* ordered Zn0.5Hg0.5S0.5Te0.5 (Pmm2, no. 25), +1.5% shear strain between [100] and [001]: Stillinger-Weber (force field) (remark: without LO-TO splitting) top zone-centre optical mode 419 cm-1
* Si: MACE-MPA-0 (machine-learned potential) (remark: without LO-TO splitting) top zone-centre optical mode 424 cm-1 [measured: highest zone-centre phonon = 520 cm⁻¹ (Raman scattering)]
* FeAgSrO3 (P2/m, no. 10): SevenNet-0 (machine-learned potential) (remark: without LO-TO splitting) top zone-centre optical mode 533 cm-1
* Ta5Nb (Pmm2): PET-OMAD-S (machine-learned potential) (remark: without LO-TO splitting) top zone-centre optical mode 185 cm-1
* Hg3Se2Te (P3m1, no. 156): PET-MAD-S 1.6 (machine-learned potential) (remark: without LO-TO splitting) top zone-centre optical mode 172 cm-1
* VHfS4 (P21/m, no. 11): PBEsol (remark: without LO-TO splitting) top zone-centre optical mode 359 cm-1
* ordered Mg0.5Zn0.5O (P-6m2, no. 187), -0.8% uniaxial strain along [0001]: rigid-ion Morse (force field) (remark: without LO-TO splitting) top zone-centre optical mode 645 cm-1
* 2H-ZnS, +2.4% uniaxial strain along [11-20]: PW91 (remark: without LO-TO splitting) top zone-centre optical mode 323 cm-1 [measured: unstrained ZnS (F-43m): highest zone-centre phonon = 277.5 cm⁻¹ (16 K, Raman scattering)]
* Fe2OSe (P4/mmm, no. 123): rVV10 (remark: not the ground state; without LO-TO splitting) top zone-centre optical mode 526 cm-1
* Al2NP (R3m, no. 160), +1.5% biaxial strain in the (0001) plane: CHGNet 0.3.0 (machine-learned potential) (remark: doubtful: it relaxed to a cell whose proportions differ from the given one's by over 8%; without LO-TO splitting) top zone-centre optical mode 476 cm-1
* WS3 (Pm-3m), +1.2% biaxial strain in the (111) plane: PET-OMAD-S (machine-learned potential) (remark: without LO-TO splitting) top zone-centre optical mode 389 cm-1
* ordered Sc0.25Ga0.5Al0.25N (P-42m, no. 111): PBEsol (remark: without LO-TO splitting) top zone-centre optical mode 693 cm-1
* ordered AlP0.25As0.25Sb0.5 (Cm, no. 8): MACE-MPA-0+D3(BJ) (machine-learned potential) (remark: without LO-TO splitting) top zone-centre optical mode 415 cm-1
* PtZrSi (F-43m, no. 216), -1% biaxial strain in the (001) plane: LDA (remark: without LO-TO splitting) top zone-centre optical mode 280 cm-1
* Ge3S2Se (P-3m1): PBEsol (remark: without LO-TO splitting) top zone-centre optical mode 254 cm-1
* Bi2Te2S (R-3m), +3.6% biaxial strain in the (0001) plane, other dimensions held: PBEsol+D3(BJ) (remark: without LO-TO splitting) top zone-centre optical mode 185 cm-1
* Sc5InN6 (R32, no. 155): PET-OMat-S (machine-learned potential) (remark: without LO-TO splitting) top zone-centre optical mode 616 cm-1
* Sc3BSn (Pm-3m): PBE (remark: without LO-TO splitting) top zone-centre optical mode 477 cm-1
* ordered CdSe0.8Te0.2 (I-4m2, no. 119): PBEsol (remark: without LO-TO splitting) top zone-centre optical mode 191 cm-1
* ordered In0.5Ga0.5N (P-4m2, no. 115), +1% biaxial strain in the (001) plane, other dimensions held: PBE+D4 (remark: without LO-TO splitting) top zone-centre optical mode 593 cm-1
* zinc-blende AlAs (F-43m), -2% biaxial strain in the (001) plane: LAK (remark: without LO-TO splitting) top zone-centre optical mode 374 cm-1 [measured: unstrained AlAs (zinc blende, F-43m): highest zone-centre phonon = 363 cm⁻¹ (Raman)]
* AuGaSi (F-43m): PBE (remark: without LO-TO splitting) top zone-centre optical mode 197 cm-1
* MgBe2P2 (P-3m1): revPBE (remark: without LO-TO splitting) top zone-centre optical mode 511 cm-1
* BiSn (I-4m2, no. 119): PBEsol (remark: without LO-TO splitting) top zone-centre optical mode 91 cm-1
* Ga2Ge2Te5 (P-3m1, no. 164), on the lattice of Sc2Ge2Te5: rVV10 (remark: without LO-TO splitting) top zone-centre optical mode 162 cm-1
* Mn3TeO6 (R3, no. 146): PET-OMat-S (machine-learned potential) (remark: without LO-TO splitting) top zone-centre optical mode 631 cm-1
* CuSnO2 (P4mm, no. 99): PBE+D3(BJ) (remark: without LO-TO splitting) top zone-centre optical mode 529 cm-1
* Al2MgO4 (Imma, no. 74), +2.4% biaxial strain in the (010) plane, other dimensions held: PBE (remark: without LO-TO splitting) top zone-centre optical mode 697 cm-1 [measured: unstrained Al2MgO4 (cubic spinel, Fd-3m): highest zone-centre phonon = 768 cm⁻¹ (single crystal, confocal Raman)]
* BiPt6Sb (I4mm, no. 107): PET-OMAD-S (machine-learned potential) (remark: without LO-TO splitting) top zone-centre optical mode 163 cm-1
* InTaAs (C2, no. 5): PET-OMat-S (machine-learned potential) (remark: without LO-TO splitting) top zone-centre optical mode 225 cm-1
* TlGaY (P-62m, no. 189): SevenNet-l3i5 (machine-learned potential) (remark: without LO-TO splitting) top zone-centre optical mode 158 cm-1
* VSiC2 (P63mc, no. 186): PET-MAD-S 1.6 (machine-learned potential) (remark: without LO-TO splitting) top zone-centre optical mode 798 cm-1